DFT results

Crystal, Symmetry, observed, Method, Result
CaCu5-type GdCo5, -, saturation moment per atom = 0.2283 μB (low-temperature experimental moment), r2SCAN, total magnetic moment per atom 0.12 μ_B/atom
Nd2PdSb4, "P-4m2, tetragonal", -, r2SCAN+rVV10, ρ 7.70 g/cm³; energy relative to competing phases 30 meV atom⁻¹; total DOS at the Fermi energy 0.43 per eV per atom